zinc-blende ZnS was studied in revTPSS, where its average volume per atom equals 19.8 A^3/atom. Experimentally, ZnS (F-43m) has a volume of 20.51 Å³/atom (diffraction). Within r2SCAN-L, Heusler alloy Ru2TiGe is found to have an average volume per atom of 13.9 A^3/atom. Within r2SCAN+D4, HfAu2 in #139 is found to have an average volume per atom of 18.2 A^3/atom. Within r2SCAN, beryllium orthosilicate (Be2SiO4) in #148 is found to have an average volume per atom of 8.8 A^3/atom. Measurements on it find a volume of 8.82 Å³/atom (diffraction). IrGe in Pnma was studied in optB86b-vdW, where its average volume per atom equals 15.8 A^3/atom. When it is measured, the volume is 15.37 Å³/atom (diffraction). hexagonal niobium disilicide was studied in r2SCAN+D3, where its average volume per atom equals 14.3 A^3/atom. In the lab, it shows a volume of 14.60 Å³/atom (diffraction). Within r2SCAN0, Rb2Cu2TiS4 in #132 is found to have an average volume per atom of 23.2 A^3/atom. As measured, it has a volume of 22.95 Å³/atom (153 K, diffraction). C15 CaAl2 in #227 was studied in PET-OMATPES (a learned potential that was trained on r2SCAN), at its own relaxed structure and not DFT's, where its average volume per atom equals 21.2 A^3/atom. Experiment gives it a volume of 21.49 Å³/atom (diffraction). Zr5Pb3 in #193 was studied in HSE06, where its average volume per atom equals 23.3 A^3/atom. Experiment gives Zr5Pb3 (P63/mcm) a volume of 23.04 Å³/atom (diffraction). tantalum(IV) chloride (TaCl4) in #12 was studied in BEEF-vdW, where its average volume per atom equals 27.5 A^3/atom. In experiments on it, the volume is 24.57 Å³/atom (diffraction). Within rev-vdW-DF2, Ti3GeC2 in #194 is found to have an average volume per atom of 12.2 A^3/atom. chalcopyrite CGSe in #122 was studied in BEEF-vdW, where its average volume per atom equals 23.3 A^3/atom. In experiments on CuGaSe2 (I-42d), the volume is 21.76 Å³/atom (293 K, diffraction).